Q: What does r²SCAN give for Sc3AlCrN5 (P3m1)?
A: The largest atomic moment is 2.38 μB, the magnetisation is 0.00 T, the size of the spin polarisation at Fermi level is 0.00 % and the lead of parallel spins over the best other order is -73 meV per magnetic atom.

Q: What does r²SCAN give for O₇Ru₂Y₂ (Fd3̄m) (remark: the magnetic order is undecided)?
A: The largest atomic moment is 1.18 μB and the magnetisation is 0.00 T.
As measured, O7Ru2Y2 (Fd-3m) has an ordered moment of 1.36 μB (cubic pyrochlore, for Ru, neutron powder diffraction).

Q: What does r²SCAN give for CMoSr (P3̄m1)?
A: The largest atomic moment is 0.79 μB, the magnetisation is 0.00 T, the size of the spin polarisation at Fermi level is 0.00 % and the lead of parallel spins over the best other order is -9 meV per magnetic atom.

Q: What does r2SCAN+rVV10 give for LaBiRuO5 (P21/c) (remark: the magnetic order is undecided)?
A: The largest atomic moment is 1.04 μB, the magnetisation is 0.23 T, the size of the spin polarisation at Fermi level is 100 % and the lead of parallel spins over the best other order is 3 meV per magnetic atom.

Task: estimate the PBEsol result for Ca₂FNb₂O₆ (Fd3̄m) (remark: the magnetic order is undecided).
Answer: largest atomic moment 0.19 μB, magnetisation 0.08 T, size of the spin polarisation at Fermi level 82 % and lead of parallel spins over the best other order 3 meV per magnetic atom

Task: estimate the r2SCAN+rVV10 result for MoMn3As3 (C2/m) (remark: the magnetic order is undecided).
Answer: largest atomic moment 3.82 μB, magnetisation 0.04 T, size of the spin polarisation at Fermi level 6 % and lead of parallel spins over the best other order -80 meV per magnetic atom

Q: What does r2SCAN+rVV10 give for F₈SbV (P2₁)?
A: The largest atomic moment is 0.74 μB, the magnetisation is 0.00 T and the lead of parallel spins over the best other order is -7 meV per magnetic atom.

Task: estimate the r2SCAN+rVV10 result for Mn2GeSe5 (R-3m) (remark: the magnetic order is undecided).
Answer: largest atomic moment 3.77 μB, magnetisation 0.43 T, size of the spin polarisation at Fermi level 66 % and lead of parallel spins over the best other order 1 meV per magnetic atom

Task: estimate the HSE06 result for spinel MnO₂.
Answer: largest atomic moment 2.62 μB, magnetisation 0.00 T and lead of parallel spins over the best other order -5 meV per magnetic atom
Experimentally, MnO2 (rutile, P42/mnm) has an ordered moment of 2.34 μB (for Mn, neutron scattering).

Task: estimate the r2SCAN+U result for Na2Fe2F7 (Imma).
Answer: largest atomic moment 4.07 μB, magnetisation 0.08 T and lead of parallel spins over the best other order -35 meV per magnetic atom
Measurements on Na2Fe2F7 (phase not stated) find a saturation moment per atom of 0.0682 μB (spontaneous moment, extrapolated to 0 K, magnetisation).

Task: estimate the r²SCAN result for VZn3 (P4/mmm).
Answer: largest atomic moment 1.69 μB, magnetisation 0.00 T, size of the spin polarisation at Fermi level 0.00 % and lead of parallel spins over the best other order -73 meV per magnetic atom

Q: What does r2SCAN+U give for CrMo₂O₆ (P2₁/c)?
A: The largest atomic moment is 2.45 μB, the magnetisation is 0.71 T and the lead of parallel spins over the best other order is 2 meV per magnetic atom.